Calculated properties

## ordered Sn0.5Ge0.5S, 2D sheet
HSE06@PBE results
calculated band-gap energy: 1.45 eV

## ZrCo6Ge3Si3 (space group P-6m2)
MS2 results
calculated band-gap energy: 0.00 eV

## KLaSn2O6 (space group P4/mmm), ε_biax = +1.5% in the (110) plane, all other strains zero
BLYP+D3(BJ) results
calculated band-gap energy: 0.49 eV

## ReSTe (space group R3m), P = 6 GPa
r2SCAN+rVV10 results
calculated band-gap energy: 0.00 eV

## In2Ga3AlAs6 (space group P3m1), (0001) plane strained biaxially by -0.5%
DFT (PBEsol) results
calculated band-gap energy: 0.00 eV

## TiTaNbC3 (space group P-3m1), P = 2 GPa
DFT (PBEsol) results
calculated band-gap energy: 0.00 eV

## rocksalt silver monobromide (space group Fm-3m)
PBE+D3(BJ)+SOC results
calculated band-gap energy: 0.59 eV
experiment: band gap = 2.68 eV

## LiInO2 (lithium indate) (space group P-6m2)
HSE06@PBE results
calculated band-gap energy: 1.97 eV
experiment: LiInO2 (tetragonal, I41/amd): band gap = 4.0 eV (powder, UV-vis diffuse reflectance)

## NbOI2 (niobium oxydiiodide), 2D sheet
hybrid DFT (HSE06) results
calculated band-gap energy: 1.90 eV

## TaNbS5 (space group Cm)
DFT (LDA) results
calculated band-gap energy: 0.51 eV

## TiPBr (space group P-6m2), (0001) plane strained biaxially by -0.75%
rVV10 results
remark: doubtful: the gap is so narrow that the bands may be crossed or inverted
calculated band-gap energy: 0.04 eV

## CdGeSi2O7 (space group C2)
HSE06@PBE results
calculated band-gap energy: 4.91 eV

## Sn2ZnO3, 2D sheet
DFT (PBE) results
calculated band-gap energy: 2.30 eV

## SbF4I (space group P4/nmm)
DFT (LDA) results
remark: doubtful: so small a gap may close between the k-points
calculated band-gap energy: 0.02 eV

## YTaO4 (yttrium orthotantalate) (space group P-4m2)
HSE06@PBE results
calculated band-gap energy: 4.37 eV
experiment: YTaO4 (phase not stated): optical gap = 5.1 eV (undoped, absorption and luminescence spectra)

## GaVS2Se2 (space group P2/m), [010], [100] shear strain component = +1.8%
PBE+D3(BJ) results
calculated band-gap energy: 0.00 eV